GFN1-xTB (tight binding) predicts that GeSi3 [P3m1] (at 0.5 GPa) has a hole mass (harmonic mean over directions) of 0.319 m_e.
r2SCAN gives Ta2W2Ge3Si5 [Pm] a shortest distance from Ge to its first shell of neighbours of 2.662 Å and a longest distance from Ge to its first shell of neighbours of 2.743 Å.
r2SCAN predicts that triclinic GaScGeSiO7 [P1, No. 1] (biaxially strained by -3% in the (001) plane) has a mean electron mass of 0.49 electron masses.
PBE predicts that Y2GaP3 [P-6m2] (remark: doubtful: it includes the strain energy of another functional's geometry) has an energy of formation of -0.85 eV per atom.
PET-OMat-S (machine-learned potential) predicts that monoclinic Ta3WN4 [P2/m, No. 10] has a bulk modulus of 343 GPa.
PBEsol gives In2GaAlO6 [R3] (+1.2% biaxial strain in the (0001) plane) a volume of 11.0 Å³ per atom.
WC predicts that monoclinic ZrO2 [P21/c] has a calculated smallest direct gap of 3.624 eV. Experiment gives it a smallest direct gap of 5.3 eV (monoclinic, electron energy loss spectroscopy).
PBEsol predicts that Li2CaMgAsPO8 [P3] has a density of 3.405 g/cm³, a mean distance to the nearest neighbour of 1.759 Å, a lattice constant a of 5.050 Å, a lattice constant c of 6.893 Å and a mean distance from the Ca site to its 12 nearest neighbours of 2.787 Å.